Simulation summary

Task: estimate the r2SCAN result for MgYIr4 (F-43m).
Answer: mean density of states in a window of roughly ±0.2 eV centred on E_F 0.865 states/eV per atom, orientationally averaged unscreened plasma frequency 3.513 eV and orientationally averaged ρλ figure of merit 13.44 10⁻¹⁶ Ω m²

Task: estimate the r2SCAN result for ScPdSn (F-43m) (on the lattice of ScNiSn).
Answer: mean distance to the closest neighbouring atom 2.656 angstrom and mean distance between the palladium site and the 8 closest atoms 2.656 angstrom

Q: What does MACE-MPA-0+D3(BJ) (machine-learned potential) give for Na2AcLuS4 (P2/m) (remark: without LO-TO splitting)?
A: The top zone-centre optical mode is 286 cm^-1.

Q: What does LDA give for Ti2MoAu (Fm-3m)?
A: The lowest ω_opt(Γ) (< 0 if imaginary) is 163.9 cm^-1.

Q: What does r2SCAN give for ordered Be2Zr0.5Ti0.5 (Immm) (+1% biaxial strain in the (001) plane, other dimensions held)?
A: The lowest ω_opt(Γ) (< 0 if imaginary) is 85.22 cm^-1.

Q: What does rVV10 give for TaPt2SSe5 (P3m1) (+0.8% biaxial strain in the (0001) plane)?
A: The atomic volume is 22.3 Å^3/atom.

Experimentally, unstrained FeSi (cubic B20, P213) has a band gap of 0.07 eV (single crystal, 10 K, infrared reflectivity with Kramers-Kronig analysis).
Q: What does HISS give for CsCl-type FeSi (+1% biaxial strain in the (001) plane)?
A: The theoretical VBM–CBM gap is 0.00 eV.

Task: estimate the MS-PBEl result for GaBAsSb (I2_12_12_1).
Answer: heat of formation 0.07 eV/atom

Task: estimate the PBEsol result for Ba2TiMnSe6 (P-3m1) (+1.5% biaxial strain in the (0001) plane) (remark: not the ground state).
Answer: magnetic moment per atom 0.28 μB/atom

Task: estimate the r2SCAN result for La4O (Pm-3m) (-2.4% biaxial strain in the (110) plane).
Answer: lowest ω_opt(Γ) (< 0 if imaginary) 64.97 cm^-1

Task: estimate the AM05 result for ZrZnGa (C2/m) (remark: doubtful: it includes the strain energy of another functional's geometry).
Answer: heat of formation -0.53 eV/atom

Task: estimate the HSE06+D3(BJ) result for SrTl2O2 (R-3m).
Answer: theoretical lowest direct band-gap energy E_dir 2.598 eV

Task: estimate the PBEsol result for RbCdYBr5Cl (P1).
Answer: B_0 12 GPa

Task: estimate the SevenNet-l3i5 (machine-learned potential) result for Sr3Hf2PbO9 (P-3m1).
Answer: lowest ω_opt(Γ) (< 0 if imaginary) -132.8 cm^-1

Q: What does PET-OMAD-S (machine-learned potential) give for K2H2S (I4/mmm) (remark: without LO-TO splitting)?
A: The top zone-centre optical mode is 3982 cm^-1.

Q: What does r2SCAN+D3(BJ) give for ZrMoS4 (Pmmn) (+1.2% uniaxial strain along [100])?
A: The lattice parameter a is 3.379 angstrom, the unit-cell parameter b is 12.05 angstrom, the unit-cell parameter c is 5.887 angstrom, the theoretical density is 4.369 g/cm³, the mean distance to the closest neighbouring atom is 2.451 angstrom and the d_min(Mo–first shell) is 2.431 angstrom.

Q: What does MACE-MPA-0 (machine-learned potential) give for ordered MgIn1.5Ga0.5O4 (R-3m)?
A: The atomic volume is 12.6 Å^3/atom.

Task: estimate the r2SCAN result for V3Zn6Al2Ga (C2/m) (-1.5% biaxial strain in the (001) plane) (remark: without LO-TO splitting).
Answer: top zone-centre optical mode 379 cm^-1

Q: What does r2SCAN give for AgBiOTe (P4/nmm) (+1.5% shear strain between [001] and [110]) (remark: doubtful: the cell may not be fully relaxed)?
A: The shear stress component is 0.367 GPa.

Q: What does HSE12 give for Ni2Ta4S7O5 (Amm2)?
A: The magnetic moment per atom is 0.11 μB/atom.

Task: estimate the PBEsol result for BaSrBi2S5 (Cm).
Answer: hole effective mass (harmonic mean over directions) 0.340 mₑ, Voigt–Reuss–Hill shear modulus 19.01 GPa, Young's modulus (Voigt–Reuss–Hill average) 50.91 GPa, maximum zone-centre vibrational frequency of the computational cell 271.0 cm^-1, Ba2Bi2S5–Sr2Bi2S5 mixing energy (C2/m endmembers as reference) 2.981 meV atom⁻¹ and isotropic Poisson ratio (VRH) 0.339

Q: What does r2SCAN give for Ti4ZnAlN2 (P-6m2)?
A: The heat of formation is -1.23 eV/atom.

Q: What does PET-OMat-S (machine-learned potential) give for ordered Cd0.25Hg0.5Zn0.25S0.25Te0.75 (Amm2)?
A: The heat of formation is -0.27 eV/atom.

Task: estimate the HSE06 result for Zr3TiO8 (P-43m).
Answer: theoretical VBM–CBM gap 5.23 eV